Within DFT-PBEsol, the (100) surface of BaCdPF in P4/nmm (4.3 Å film) is found to have an average nearest-neighbor distance of 2.529 Å, a film thickness t from the outermost nuclear positions of 2.206 Å and a minimum nearest-neighbour distance of 2.522 Å. Within DFT-r2SCAN, the (010) surface of Ga2AlAs3 in Imm2 (18.1 Å film) is found to have an E_vac − E_CBM of 4.15 eV. Within DFT-PBE, the (10-10) surface of Na2LiSn in P63/mmc (13.0 Å film) is found to have a surface energy σ of 0.48 J/m^2. Within MS2, substitutional silver on the copper site (AgCu) (site 2 of 2) in monoclinic MgCuO₂ in P2₁/m (1 of 8 replaced) (remark: doubtful: it includes the strain energy of another functional's geometry) is found to have a substitution energy of 0.93 eV. rock-salt SnSe (001) in Fm3̄m (6.0-Å-thick slab) was studied in DFT-r2SCAN, where its ionization energy equals 4.40 eV. In the lab, SnSe (orthorhombic (GeS-type, Pnma)) shows an ionisation energy of 4.92 eV ((100) face, XPS secondary cut-off). tetragonal ZrO₂ (100) in P4₂/nmc (5.4-Å-thick slab) was studied in DFT (LDA), where its ionization energy equals 5.04 eV. Within r2SCAN+rVV10, substitutional tantalum on the molybdenum site (TaMo) in a sheet of MoO₃ (25% Ta doping) (remark: doubtful) is found to have an ionization energy of 8.75 eV. Neutral antisite antimony on the indium sublattice (SbIn) in monoclinic InGaSb₂ in Cm (supercell of 36 atoms) was studied in DFT-PBEsol, where its average DOS within approximately ±0.4 eV of the Fermi level equals 0.411 states/eV per atom. trigonal InGaAl₂N₄ (112̄0) in P3m1 (4.8-Å-thick slab) was studied in PET-MAD-S 1.6 (machine-learned potential), where its surface energy σ equals 1.88 J/m^2. Within DFT-HSE06, monoclinic As₂Se₃ in P2₁/c (remark: doubtful: the k-points may have missed a band edge, or a crossing of bands) is found to have a theoretical band-gap energy of 1.59 eV. As measured, it has a band gap of 1.8 eV. hexagonal BaSi₂ in P6/mmm was studied in PET-MAD-S 1.6 (machine-learned potential), where its formation enthalpy equals -0.41 eV atom⁻¹. Measurements on BaSi2 (Pnma) find a formation enthalpy of -140 kJ/mol, or -0.484 eV/atom (powder, Knudsen effusion vapour pressures). The (11-20) surface of Al2NP in P3m1 (5.2 Å film) was studied in DFT-r2SCAN, where its ionization energy equals 5.56 eV. KRbHfCl6 in F-43m was studied in DFT-PBE (remark: doubtful: the cell and its end members may not have kept one structure), where its alloy formation enthalpy from the Fm3̄m parent compounds Rb₂HfCl₆ and K₂HfCl₆ equals 0.749 meV per atom. In2SbAs in P-4m2 was studied in DFT-PBE, where its mean atomic volume equals 33.3 Å3/atom. Bi substituting for Sn in Ag3Sn in P-6m2 (11.1% Bi) was studied in DFT (LDA), where its lattice parameter along the a axis equals 3.025 Å, its unit cell dimension c equals 9.235 Å, its average nearest-neighbor distance at the 12-coordinate dopant site equals 3.042 Å and its relative change in mean atomic volume equals 1.289 %. Within DFT-r2SCAN, a neutral vacant silver site (VAg) (next to 3 Br and 3 Cl) in trigonal Ag₂LiCl₂Br in P3m1 (supercell of 24 atoms) (remark: doubtful: the moment doesn't fit the electron count, so bands are partly filled on this k-mesh) is found to have a net spin magnetic moment per cell of 0.570 Bohr magnetons and a largest atomic spin magnetic moment of 0.053 Bohr magnetons.